Relaxed structures from a DFT study of Au on Sc's site in Sc2O3 (Ia-3)

They can include metastable forms and reference structures, such as a clean host or a free molecule. Learned potentials proposed many of the starting structures, and made any amorphous part.

A periodic cell (AuO48Sc31), relaxed in r2SCAN with forces of up to 0.10 eV/Å left:
80
Lattice="0 0 -9.8336 0 9.8336 0 9.8336 0 0" pbc="T T T"
Sc 7.333 2.16 -9.795
Sc 2.459 2.806 -9.816
O 3.503 1.295 -8.907
O 6.275 3.657 -8.891
O 1.4 6.205 -8.899
O 8.471 8.64 -8.911
O 5.865 6.331 -8.563
O 0.94 3.529 -8.549
O 3.614 3.981 -8.455
O 3.969 8.45 -8.547
O 1.276 8.912 -8.545
O 6.136 0.928 -8.433
O 8.546 5.898 -8.449
O 8.609 1.705 -8.343
Sc 4.9 2.463 -7.726
Sc 0.006 7.375 -7.74
Sc 2.812 0.021 -7.39
Sc 2.106 4.919 -7.381
Sc 7.022 4.926 -7.376
Sc 7.716 0.101 -7.35
Sc 9.81 2.494 -6.997
Sc 4.923 7.394 -7.038
O 1.282 0.938 -6.335
O 8.533 4.02 -6.286
O 3.637 5.856 -6.33
O 6.214 8.915 -6.316
O 3.967 1.393 -6.216
O 5.851 3.528 -6.212
O 0.934 6.324 -6.229
O 8.89 8.459 -6.239
O 6.309 6.217 -5.867
O 3.529 8.547 -5.875
O 8.447 1.3 -5.767
O 1.409 3.646 -5.845
Sc 0.003 0.002 -4.927
Sc 4.92 0 -4.927
Sc 2.452 2.102 -4.915
Sc 7.371 2.825 -4.909
Sc 0.004 4.918 -4.926
Sc 4.92 4.918 -4.926
Sc 2.47 7.012 -4.942
Sc 7.389 7.736 -4.938
O 1.394 8.539 -4.084
O 6.308 1.29 -3.978
O 3.53 3.62 -3.986
O 8.431 6.191 -4.007
O 0.951 1.376 -3.613
O 8.906 3.512 -3.621
O 1.307 5.816 -3.565
O 3.99 6.308 -3.64
O 5.873 8.444 -3.637
O 3.627 0.921 -3.538
O 6.203 3.981 -3.521
O 8.558 8.898 -3.518
Sc 0.029 7.342 -2.854
Sc 4.916 2.444 -2.815
Sc 2.819 4.91 -2.476
Sc 7.734 4.918 -2.471
Sc 2.124 9.736 -2.504
Sc 7.029 9.813 -2.464
Sc 0.002 2.46 -2.11
Sc 4.94 7.373 -2.127
O 1.223 8.14 -1.506
O 1.292 3.939 -1.404
O 6.228 5.857 -1.394
O 3.704 8.906 -1.42
O 8.562 0.927 -1.308
O 5.869 1.385 -1.307
O 3.973 3.505 -1.29
O 8.9 6.308 -1.303
O 8.439 3.632 -0.955
O 3.563 6.18 -0.962
O 1.372 1.2 -0.937
O 6.336 8.542 -0.945
Sc 2.505 7.676 -0.06
Au 0.002 0.006 -0.007
Sc 4.919 0.001 -0.009
Sc 0.003 4.918 -0.01
Sc 4.918 4.918 -0.008
Sc 7.381 7.03 -0.038

A periodic cell (AuO48Sc31, atomic moments summing to 1.9 μB), relaxed in r2SCAN:
80
Lattice="0 0 -9.8336 0 9.8336 0 9.8336 0 0" pbc="T T T"
O 3.519 1.291 -8.904
O 6.308 3.633 -8.906
O 1.4 6.191 -8.901
O 8.386 8.515 -8.833
O 0.942 3.518 -8.553
O 5.854 6.309 -8.553
O 8.827 1.45 -8.525
O 8.543 5.845 -8.452
O 3.995 8.444 -8.55
O 6.194 0.941 -8.446
O 3.632 3.984 -8.447
O 1.322 8.824 -8.392
Sc 4.917 2.459 -7.736
Sc 9.828 7.354 -7.722
Sc 2.82 0.008 -7.379
Sc 7.715 0.008 -7.363
Sc 2.112 4.917 -7.384
Sc 7.023 4.917 -7.384
Sc 0.011 2.466 -7.026
Sc 4.922 7.377 -7.029
O 1.293 0.939 -6.327
O 8.548 3.985 -6.318
O 3.631 5.857 -6.319
O 6.207 8.898 -6.312
O 3.986 1.395 -6.214
O 5.856 3.526 -6.216
O 0.939 6.307 -6.212
O 8.896 8.437 -6.199
O 8.445 1.295 -5.853
O 1.398 3.632 -5.861
O 6.314 6.208 -5.862
O 3.529 8.544 -5.86
Sc 0.003 0.002 -4.927
Sc 4.92 0.001 -4.926
Sc 2.461 2.109 -4.931
Sc 7.379 2.816 -4.926
Sc 0.003 4.918 -4.926
Sc 4.919 4.919 -4.925
Sc 2.461 7.022 -4.926
Sc 7.379 7.728 -4.922
O 6.31 1.293 -3.991
O 3.525 3.63 -3.99
O 8.442 6.205 -3.99
O 1.394 8.543 -4
O 0.944 1.399 -3.654
O 8.902 3.53 -3.64
O 3.983 6.312 -3.637
O 5.854 8.441 -3.638
O 3.633 0.939 -3.539
O 6.208 3.98 -3.533
O 1.292 5.852 -3.534
O 8.547 8.897 -3.525
Sc 4.917 2.461 -2.823
Sc 9.83 7.371 -2.826
Sc 2.818 4.921 -2.468
Sc 7.728 4.92 -2.468
Sc 2.125 9.828 -2.49
Sc 7.02 9.829 -2.474
Sc 0.012 2.482 -2.13
Sc 4.921 7.378 -2.116
O 8.517 1.013 -1.46
O 1.296 3.991 -1.401
O 6.207 5.853 -1.405
O 3.647 8.896 -1.405
O 5.845 1.393 -1.304
O 3.985 3.527 -1.299
O 8.896 6.318 -1.3
O 1.012 8.388 -1.327
O 1.454 1.322 -1.019
O 8.439 3.645 -0.951
O 3.532 6.205 -0.945
O 6.321 8.545 -0.949
Au 0.003 0.002 -0.01
Sc 4.92 0.002 -0.009
Sc 7.356 2.123 -0.019
Sc 2.469 2.819 -0.002
Sc 0.003 4.918 -0.01
Sc 4.919 4.918 -0.009
Sc 7.371 7.018 -0.017
Sc 2.483 7.714 0

A periodic cell (AuO48Sc31, charge +2), relaxed in r2SCAN with forces of up to 0.15 eV/Å left:
80
Lattice="0 0 -9.8336 0 9.8336 0 9.8336 0 0" pbc="T T T"
Sc 7.318 2.127 -9.828
Sc 2.474 2.831 -9.788
Sc 9.823 4.917 -9.832
O 8.498 8.586 -8.952
O 3.525 1.298 -8.901
O 6.306 3.637 -8.892
O 1.386 6.227 -8.884
O 8.942 1.325 -8.586
O 5.844 6.327 -8.554
O 0.923 3.536 -8.535
O 3.928 8.444 -8.54
O 1.237 8.951 -8.508
O 6.216 0.948 -8.436
O 3.615 3.984 -8.436
O 8.53 5.898 -8.442
Sc 4.918 2.472 -7.717
Sc 9.827 7.329 -7.709
Sc 2.82 0.045 -7.351
Sc 2.107 4.93 -7.361
Sc 7.013 4.934 -7.367
Sc 7.7 9.831 -7.327
Sc 0.033 2.483 -7.004
Sc 4.891 7.37 -7.022
O 1.287 0.933 -6.299
O 8.546 3.982 -6.325
O 3.615 5.862 -6.301
O 6.189 8.894 -6.315
O 3.972 1.396 -6.208
O 5.848 3.533 -6.209
O 0.93 6.318 -6.197
O 8.877 8.437 -6.225
O 8.432 1.296 -5.895
O 1.385 3.628 -5.85
O 6.294 6.212 -5.858
O 3.498 8.557 -5.853
Sc 4.907 0.001 -4.916
Sc 9.821 0.001 -4.918
Sc 2.461 2.118 -4.906
Sc 7.358 2.814 -4.932
Sc 4.907 4.92 -4.915
Sc 9.823 4.92 -4.916
Sc 2.455 7.025 -4.901
Sc 7.354 7.719 -4.925
O 6.315 1.282 -3.979
O 3.52 3.626 -3.976
O 8.428 6.21 -3.98
O 1.38 8.543 -3.936
O 0.938 1.398 -3.608
O 8.884 3.519 -3.635
O 3.964 6.304 -3.623
O 5.842 8.44 -3.625
O 3.626 0.943 -3.518
O 6.199 3.974 -3.53
O 1.269 5.855 -3.506
O 8.527 8.904 -3.533
Sc 4.92 2.468 -2.81
Sc 9.779 7.354 -2.827
Sc 2.118 0.006 -2.505
Sc 2.803 4.901 -2.465
Sc 7.706 4.908 -2.471
Sc 6.994 9.793 -2.482
Sc 9.819 2.507 -2.124
Sc 4.898 7.364 -2.117
O 1.284 3.939 -1.388
O 6.198 5.852 -1.396
O 3.602 8.888 -1.395
O 8.577 0.889 -1.331
O 5.885 1.394 -1.291
O 3.971 3.51 -1.277
O 8.892 6.3 -1.296
O 0.875 8.512 -1.248
O 1.316 1.25 -0.881
O 8.427 3.612 -0.946
O 3.508 6.2 -0.941
O 6.291 8.539 -0.932
Sc 4.908 0.003 0
Au 9.826 0 0
Sc 4.906 4.919 0.001
Sc 7.34 7.005 -0.044
Sc 2.498 7.709 -0.004

A periodic cell (AuO48Sc31, charge -2), relaxed in r2SCAN:
80
Lattice="0 0 -9.8336 0 9.8336 0 9.8336 0 0" pbc="T T T"
Sc 4.922 0.02 -9.827
Sc 7.39 2.138 -9.821
Sc 0.01 4.93 -9.829
Sc 4.935 4.923 -9.827
Sc 7.392 7.037 -9.819
Sc 2.513 7.699 -9.735
O 3.518 1.302 -8.874
O 6.304 3.637 -8.889
O 1.411 6.165 -8.882
O 8.287 8.464 -8.728
O 8.752 1.545 -8.476
O 0.96 3.518 -8.548
O 8.548 5.81 -8.451
O 5.858 6.303 -8.533
O 4.068 8.467 -8.517
O 6.173 0.952 -8.435
O 3.65 3.996 -8.426
O 1.396 8.741 -8.297
Sc 4.911 2.459 -7.717
Sc 9.827 7.418 -7.732
Sc 7.747 0.046 -7.406
Sc 2.106 4.91 -7.375
Sc 7.033 4.912 -7.379
Sc 2.792 9.827 -7.385
Sc 9.814 2.451 -7.054
Sc 4.95 7.393 -7.01
O 1.288 0.958 -6.323
O 8.541 3.989 -6.292
O 3.635 5.863 -6.309
O 6.217 8.919 -6.295
O 3.981 1.413 -6.191
O 5.859 3.528 -6.192
O 0.93 6.303 -6.21
O 8.912 8.454 -6.176
O 1.4 3.637 -5.85
O 8.448 1.306 -5.804
O 6.318 6.206 -5.848
O 3.54 8.546 -5.846
Sc 4.91 0.01 -4.928
Sc 9.832 0.015 -4.923
Sc 2.443 2.107 -4.918
Sc 7.391 2.818 -4.894
Sc 0.007 4.916 -4.928
Sc 4.918 4.922 -4.913
Sc 2.446 7.03 -4.938
Sc 7.385 7.748 -4.933
O 6.279 1.306 -3.989
O 3.516 3.639 -3.973
O 8.435 6.204 -3.994
O 1.372 8.545 -4.021
O 0.927 1.401 -3.666
O 8.918 3.544 -3.619
O 1.3 5.846 -3.557
O 3.98 6.324 -3.626
O 5.837 8.443 -3.639
O 8.51 8.906 -3.56
O 3.618 0.923 -3.539
O 6.204 3.982 -3.513
Sc 9.827 7.363 -2.85
Sc 4.89 2.454 -2.807
Sc 6.982 0.008 -2.476
Sc 7.743 4.919 -2.445
Sc 2.818 4.955 -2.443
Sc 2.128 9.81 -2.432
Sc 0.074 2.475 -2.104
Sc 4.925 7.389 -2.094
O 8.396 1.18 -1.567
O 1.304 4.059 -1.383
O 6.213 5.857 -1.396
O 1.224 8.096 -1.382
O 3.68 8.907 -1.372
O 5.795 1.395 -1.292
O 4 3.563 -1.294
O 8.893 6.316 -1.302
O 1.626 1.42 -1.132
O 8.457 3.677 -0.925
O 3.57 6.209 -0.914
O 6.316 8.55 -0.948
Au 9.52 9.409 -0.81
Sc 2.471 2.817 -0.013

A periodic cell (AuO48Sc31, charge -1, atomic moments summing to 0.9 μB), relaxed in r2SCAN:
80
Lattice="0 0 -9.8336 0 9.8336 0 9.8336 0 0" pbc="T T T"
Sc 7.352 2.145 -9.829
O 3.502 1.291 -8.901
O 6.279 3.644 -8.903
O 1.401 6.181 -8.903
O 8.374 8.552 -8.824
O 0.944 3.516 -8.552
O 5.86 6.313 -8.553
O 3.623 3.981 -8.452
O 4.009 8.447 -8.546
O 6.142 0.926 -8.439
O 8.617 1.691 -8.361
O 8.546 5.854 -8.45
O 1.331 8.819 -8.42
Sc 4.902 2.454 -7.736
Sc 9.83 7.38 -7.736
Sc 2.81 -0.001 -7.391
Sc 7.718 0.07 -7.372
Sc 2.105 4.911 -7.39
Sc 7.023 4.912 -7.386
Sc 9.813 2.483 -7.007
Sc 4.933 7.392 -7.034
O 1.286 0.943 -6.338
O 8.533 4.013 -6.286
O 3.636 5.854 -6.328
O 6.215 8.913 -6.309
O 3.977 1.395 -6.212
O 5.851 3.525 -6.214
O 0.935 6.311 -6.225
O 8.896 8.448 -6.207
O 6.314 6.212 -5.864
O 3.54 8.541 -5.867
O 8.447 1.297 -5.775
O 1.408 3.644 -5.848
Sc 0.003 0.002 -4.927
Sc 4.92 0.001 -4.926
Sc 2.45 2.098 -4.925
Sc 7.378 2.82 -4.908
Sc 0.003 4.918 -4.926
Sc 4.919 4.919 -4.926
Sc 2.462 7.018 -4.943
Sc 7.39 7.739 -4.928
O 1.391 8.541 -4.077
O 6.3 1.296 -3.985
O 3.524 3.626 -3.988
O 8.432 6.193 -4.003
O 0.943 1.388 -3.646
O 8.905 3.526 -3.626
O 1.307 5.824 -3.567
O 3.988 6.312 -3.639
O 5.863 8.442 -3.641
O 3.625 0.924 -3.543
O 6.204 3.983 -3.524
O 8.555 8.892 -3.515
Sc 4.906 2.446 -2.819
Sc 0.028 7.353 -2.844
Sc 7.03 0.004 -2.462
Sc 2.817 4.926 -2.466
Sc 7.734 4.925 -2.463
Sc 2.122 9.766 -2.48
Sc 0.01 2.457 -2.116
Sc 4.937 7.383 -2.117
O 1.221 8.147 -1.491
O 8.509 1.019 -1.432
O 1.293 3.983 -1.403
O 6.217 5.856 -1.399
O 3.698 8.91 -1.413
O 5.831 1.39 -1.307
O 3.979 3.523 -1.299
O 8.895 6.32 -1.3
O 1.466 1.285 -1.029
O 6.337 8.546 -0.952
O 8.438 3.655 -0.948
O 3.561 6.193 -0.948
Au 0.003 0.002 -0.01
Sc 4.92 0.002 -0.009
Sc 2.455 2.803 -0.007
Sc 0.004 4.918 -0.009
Sc 4.919 4.918 -0.009
Sc 7.385 7.035 -0.012
Sc 2.487 7.692 -0.023

A periodic cell (AuO48Sc31, charge +1, atomic moments summing to 0.9 μB), relaxed in r2SCAN with forces of up to 0.23 eV/Å left:
80
Lattice="0 0 -9.8336 0 9.8336 0 9.8336 0 0" pbc="T T T"
Sc 7.335 2.137 -9.819
Sc 2.473 2.82 -9.809
O 3.52 1.297 -8.909
O 6.304 3.644 -8.895
O 1.4 6.216 -8.897
O 8.486 8.607 -8.931
O 5.86 6.328 -8.563
O 3.956 8.448 -8.55
O 8.804 1.486 -8.49
O 0.94 3.532 -8.548
O 3.623 3.983 -8.452
O 8.545 5.894 -8.451
O 1.265 8.929 -8.521
O 6.185 0.942 -8.437
Sc 4.915 2.468 -7.727
Sc 0.007 7.354 -7.73
Sc 2.822 0.032 -7.377
Sc 2.113 4.925 -7.377
Sc 7.023 4.933 -7.376
Sc 7.714 0.035 -7.342
Sc 0.013 2.483 -7.01
Sc 4.912 7.381 -7.035
O 1.291 0.936 -6.322
O 8.547 3.994 -6.318
O 3.632 5.86 -6.32
O 6.205 8.901 -6.318
O 3.977 1.394 -6.217
O 5.857 3.531 -6.215
O 0.939 6.321 -6.217
O 8.89 8.446 -6.233
O 1.402 3.637 -5.854
O 6.308 6.214 -5.867
O 3.519 8.552 -5.869
O 8.444 1.296 -5.843
Sc 0.003 0.001 -4.927
Sc 4.919 0.002 -4.926
Sc 2.464 2.111 -4.919
Sc 7.371 2.818 -4.926
Sc 0.003 4.918 -4.927
Sc 4.919 4.919 -4.925
Sc 2.469 7.019 -4.926
Sc 7.377 7.726 -4.934
O 6.32 1.285 -3.983
O 3.531 3.624 -3.986
O 8.438 6.2 -3.997
O 1.395 8.541 -4.009
O 0.95 1.389 -3.619
O 8.902 3.516 -3.635
O 3.983 6.307 -3.637
O 5.863 8.443 -3.635
O 3.634 0.936 -3.533
O 6.208 3.977 -3.531
O 1.292 5.843 -3.534
O 8.55 8.901 -3.53
Sc 4.926 2.457 -2.818
Sc 9.827 7.354 -2.841
Sc 2.817 4.906 -2.475
Sc 7.726 4.912 -2.475
Sc 2.125 9.801 -2.509
Sc 7.019 9.805 -2.476
Sc 0 2.483 -2.122
Sc 4.923 7.369 -2.126
O 1.294 3.943 -1.402
O 6.217 5.854 -1.4
O 1.036 8.35 -1.363
O 3.656 8.895 -1.414
O 8.574 0.909 -1.33
O 5.883 1.389 -1.303
O 3.979 3.509 -1.29
O 8.899 6.304 -1.305
O 8.44 3.621 -0.954
O 3.536 6.193 -0.956
O 1.354 1.231 -0.92
O 6.319 8.54 -0.943
Sc 4.92 0.002 -0.009
Sc 0.004 4.919 -0.01
Sc 4.919 4.918 -0.009
Sc 7.367 7.018 -0.043
Sc 2.503 7.7 -0.034
Au 0.004 9.828 -0.017

A periodic cell (AuO48Sc31), relaxed in r2SCAN with forces of up to 0.12 eV/Å left:
80
Lattice="0 0 -9.8336 0 9.8336 0 9.8336 0 0" pbc="T T T"
O 3.747 1.494 -9.223
O 6.304 3.641 -8.908
O 1.375 6.221 -8.898
O 8.457 8.54 -8.899
O 8.906 1.403 -8.561
O 0.922 3.541 -8.553
O 3.612 4.025 -8.45
O 5.816 6.355 -8.542
O 6.246 0.935 -8.441
O 8.517 5.843 -8.438
O 3.877 8.57 -8.434
O 1.236 8.871 -8.439
Sc 4.902 2.445 -7.809
Sc 9.801 7.33 -7.702
Sc 7.751 -0.001 -7.377
Sc 2.095 4.917 -7.376
Sc 6.987 4.919 -7.378
Au 2.597 9.83 -7.377
Sc 9.803 2.502 -7.052
Sc 4.904 7.391 -6.947
O 1.24 0.958 -6.318
O 3.881 1.261 -6.321
O 8.518 3.991 -6.319
O 3.612 5.814 -6.303
O 6.247 8.899 -6.311
O 5.817 3.481 -6.214
O 0.921 6.294 -6.2
O 8.905 8.428 -6.193
O 8.458 1.293 -5.856
O 1.375 3.612 -5.854
O 6.303 6.195 -5.845
O 3.743 8.343 -5.535
Sc 2.453 2.1 -4.909
Sc 7.366 2.803 -4.924
Sc 4.905 4.895 -4.921
Sc 9.829 4.91 -4.911
Sc 2.473 6.984 -4.886
Sc 7.38 7.716 -4.911
Sc 4.942 9.792 -4.913
Sc 9.814 9.804 -4.889
O 6.325 1.291 -3.979
O 3.514 3.603 -4.005
O 8.441 6.201 -3.975
O 1.387 8.541 -3.969
O 0.946 1.394 -3.644
O 8.89 3.516 -3.635
O 3.998 6.254 -3.591
O 5.898 8.433 -3.608
O 3.638 0.948 -3.539
O 6.207 3.974 -3.531
O 1.276 5.839 -3.507
O 8.556 8.891 -3.516
Sc 4.926 2.46 -2.809
Sc 0.006 7.364 -2.804
Sc 2.128 0.001 -2.461
Sc 7.03 0.001 -2.46
Sc 2.822 4.916 -2.462
Sc 7.718 4.916 -2.462
Sc 0.006 2.469 -2.117
Sc 4.926 7.375 -2.112
O 8.556 0.945 -1.405
O 1.277 3.992 -1.414
O 6.206 5.858 -1.391
O 3.639 8.888 -1.379
O 5.898 1.404 -1.313
O 3.998 3.58 -1.33
O 8.889 6.315 -1.288
O 0.945 8.441 -1.278
O 1.388 1.294 -0.951
O 8.441 3.632 -0.948
O 3.513 6.23 -0.919
O 6.326 8.544 -0.943
Sc 4.943 0.044 -0.009
Sc 9.813 0.029 -0.035
Sc 7.38 2.119 -0.009
Sc 2.473 2.85 -0.032
Sc 4.905 4.939 0
Sc 9.828 4.923 -0.011
Sc 7.365 7.031 0
Sc 2.45 7.732 -0.016

A periodic cell (AuO48Sc31, charge +2), relaxed in r2SCAN with forces of up to 0.16 eV/Å left:
80
Lattice="0 0 -9.8336 0 9.8336 0 9.8336 0 0" pbc="T T T"
Sc 7.391 7.039 -9.828
O 3.401 1.275 -8.891
O 6.322 3.647 -8.895
O 1.392 6.224 -8.892
O 8.514 8.554 -8.89
O 0.929 3.552 -8.55
O 6.204 0.952 -8.453
O 8.904 1.398 -8.547
O 5.824 6.349 -8.543
O 4.024 8.545 -8.471
O 3.632 3.97 -8.449
O 8.534 5.867 -8.426
O 1.407 8.896 -8.408
Sc 4.954 2.499 -7.759
Sc 0.002 7.34 -7.7
Sc 2.117 4.916 -7.374
Sc 7.033 4.918 -7.374
Au 2.866 9.83 -7.374
Sc 7.742 9.831 -7.373
Sc 0.001 2.491 -7.05
Sc 4.956 7.332 -6.989
O 1.409 0.933 -6.342
O 4.027 1.28 -6.279
O 8.535 3.965 -6.323
O 3.631 5.864 -6.297
O 6.205 8.877 -6.294
O 5.824 3.482 -6.207
O 0.928 6.281 -6.198
O 8.905 8.43 -6.202
O 8.514 1.277 -5.859
O 1.392 3.607 -5.855
O 3.406 8.551 -5.856
O 6.322 6.185 -5.85
Sc 2.461 2.121 -4.877
Sc 7.391 2.791 -4.922
Sc 4.921 4.911 -4.905
Sc 9.823 4.897 -4.909
Sc 2.41 6.975 -4.886
Sc 7.401 7.706 -4.912
Sc 0.009 9.785 -4.898
Sc 4.973 9.798 -4.863
O 6.322 1.268 -3.991
O 3.531 3.622 -3.982
O 8.448 6.199 -3.968
O 1.398 8.526 -3.944
O 0.956 1.393 -3.663
O 8.889 3.509 -3.638
O 3.975 6.313 -3.628
O 5.872 8.424 -3.619
O 3.649 0.939 -3.542
O 6.212 3.966 -3.532
O 1.279 5.833 -3.513
O 8.562 8.896 -3.524
Sc 4.929 2.468 -2.809
Sc 0.001 7.36 -2.79
Sc 7.053 -0.001 -2.457
Sc 2.817 4.914 -2.457
Sc 7.72 4.914 -2.458
Sc 2.129 9.832 -2.458
Sc -0.001 2.471 -2.125
Sc 4.928 7.362 -2.107
O 8.561 0.937 -1.389
O 1.279 3.995 -1.4
O 6.212 5.863 -1.384
O 3.65 8.894 -1.372
O 5.871 1.408 -1.294
O 3.974 3.516 -1.286
O 8.888 6.319 -1.279
O 0.955 8.439 -1.253
O 1.397 1.306 -0.971
O 8.447 3.631 -0.946
O 3.531 6.208 -0.933
O 6.322 8.563 -0.924
Sc 4.973 0.03 -0.051
Sc 0.008 0.046 -0.02
Sc 7.399 2.125 -0.002
Sc 2.411 2.854 -0.025
Sc 4.92 4.919 -0.01
Sc 9.822 4.933 -0.006
Sc 2.46 7.71 -0.04

A periodic cell (AuO48Sc31, charge -2), relaxed in r2SCAN with forces of up to 0.28 eV/Å left:
80
Lattice="0 0 -9.8336 0 9.8336 0 9.8336 0 0" pbc="T T T"
Sc 4.906 0 -9.822
Sc 2.477 2.792 -9.832
Sc 4.913 4.924 -9.828
O 3.661 1.391 -9.095
O 6.298 3.617 -8.911
O 1.401 6.22 -8.914
O 8.416 8.541 -8.916
O 4.193 8.263 -8.752
O 8.893 1.407 -8.574
O 0.933 3.544 -8.56
O 6.229 0.934 -8.455
O 8.557 5.847 -8.455
O 5.899 6.262 -8.535
O 1.202 8.906 -8.548
O 3.615 4.007 -8.448
Sc 4.859 2.393 -7.747
Sc 9.832 7.375 -7.743
Sc 7.735 0.009 -7.4
Sc 2.094 4.926 -7.384
Sc 7.018 4.906 -7.384
Sc 9.829 2.472 -7.044
Sc 4.912 7.398 -7.046
Au 2.423 8.925 -6.942
O 1.188 1.084 -6.262
O 8.548 3.996 -6.305
O 3.617 5.838 -6.316
O 6.221 8.912 -6.343
O 5.878 3.552 -6.228
O 0.88 6.267 -6.208
O 8.89 8.445 -6.226
O 4.067 1.506 -6.121
O 8.391 1.295 -5.877
O 1.403 3.67 -5.855
O 6.31 6.221 -5.863
O 3.761 8.41 -5.49
Sc 0.033 0.018 -4.963
Sc 2.471 2.101 -4.981
Sc 4.976 0.104 -4.947
Sc 7.369 2.831 -4.939
Sc 4.917 4.911 -4.939
Sc 9.827 4.909 -4.921
Sc 2.437 6.966 -4.9
Sc 7.373 7.74 -4.931
O 6.35 1.326 -3.959
O 3.524 3.638 -3.984
O 8.428 6.211 -3.981
O 1.385 8.53 -3.978
O 0.938 1.388 -3.618
O 8.886 3.525 -3.632
O 3.994 6.277 -3.615
O 5.896 8.457 -3.637
O 3.637 0.963 -3.52
O 6.205 3.995 -3.53
O 1.279 5.849 -3.512
O 8.557 8.908 -3.543
Sc 4.918 2.464 -2.81
Sc 9.825 7.394 -2.823
Sc 2.11 0.007 -2.483
Sc 7.038 0.007 -2.472
Sc 2.823 4.911 -2.463
Sc 7.724 4.924 -2.464
Sc 0.011 2.464 -2.124
Sc 4.93 7.393 -2.131
O 3.631 8.894 -1.452
O 8.551 0.96 -1.418
O 1.29 3.983 -1.41
O 6.203 5.852 -1.397
O 5.889 1.404 -1.313
O 3.989 3.549 -1.306
O 8.893 6.317 -1.299
O 0.934 8.452 -1.319
O 1.379 1.295 -0.959
O 3.518 6.207 -0.958
O 6.354 8.542 -0.989
O 8.444 3.642 -0.947
Sc 9.82 0.018 -0.04
Sc 7.363 2.119 -0.015
Sc 0.012 4.927 -0.014
Sc 7.365 7.022 -0.008
Sc 2.508 7.752 -0.003

A periodic cell (AuO48Sc31, charge -1, atomic moments summing to 1 μB), relaxed in r2SCAN with forces of up to 0.14 eV/Å left:
80
Lattice="0 0 -9.8336 0 9.8336 0 9.8336 0 0" pbc="T T T"
Sc 4.927 0.003 -9.821
Sc 4.907 4.931 -9.829
O 3.747 1.481 -9.216
O 6.306 3.629 -8.906
O 1.382 6.193 -8.907
O 8.417 8.537 -8.9
O 8.901 1.396 -8.555
O 0.922 3.531 -8.548
O 5.847 6.316 -8.539
O 3.972 8.419 -8.542
O 1.196 8.821 -8.507
O 6.236 0.927 -8.438
O 3.613 4.018 -8.445
O 8.53 5.837 -8.448
Sc 4.897 2.434 -7.783
Sc 9.811 7.349 -7.722
Sc 2.094 4.918 -7.376
Sc 6.996 4.919 -7.377
Au 2.638 9.832 -7.379
Sc 7.74 9.832 -7.378
Sc 9.811 2.484 -7.033
Sc 4.898 7.401 -6.973
O 1.197 1.01 -6.251
O 8.53 3.998 -6.309
O 3.613 5.819 -6.307
O 6.237 8.905 -6.316
O 3.973 1.412 -6.215
O 5.847 3.519 -6.216
O 0.922 6.305 -6.206
O 8.902 8.436 -6.199
O 8.416 1.297 -5.856
O 1.383 3.641 -5.846
O 6.305 6.206 -5.847
O 3.747 8.353 -5.539
Sc 2.456 2.108 -4.912
Sc 7.363 2.814 -4.923
Sc 4.907 4.903 -4.925
Sc 9.83 4.918 -4.915
Sc 2.471 6.997 -4.897
Sc 7.371 7.73 -4.914
Sc 4.928 9.831 -4.933
Sc 9.82 9.827 -4.904
O 6.325 1.3 -3.97
O 3.517 3.619 -3.992
O 8.434 6.205 -3.978
O 1.382 8.545 -3.984
O 0.938 1.394 -3.614
O 8.893 3.522 -3.63
O 3.995 6.261 -3.597
O 5.891 8.441 -3.612
O 3.631 0.952 -3.519
O 6.205 3.981 -3.527
O 1.278 5.847 -3.509
O 8.548 8.894 -3.517
Sc 4.923 2.457 -2.805
Sc 0.001 7.375 -2.815
Sc 2.114 0.001 -2.461
Sc 7.023 0.001 -2.46
Sc 2.821 4.916 -2.461
Sc 7.723 4.916 -2.462
Sc 0 2.458 -2.106
Sc 4.923 7.377 -2.116
O 8.547 0.942 -1.403
O 1.278 3.985 -1.412
O 6.205 5.85 -1.395
O 3.631 8.885 -1.401
O 5.89 1.395 -1.309
O 3.995 3.571 -1.323
O 8.892 6.31 -1.292
O 0.937 8.442 -1.309
O 6.325 8.534 -0.951
O 1.382 1.291 -0.937
O 8.433 3.628 -0.944
O 3.517 6.215 -0.931
Sc 9.82 0.008 -0.019
Sc 7.37 2.105 -0.006
Sc 2.472 2.838 -0.022
Sc 9.83 4.915 -0.007
Sc 7.362 7.02 0
Sc 2.455 7.726 -0.012
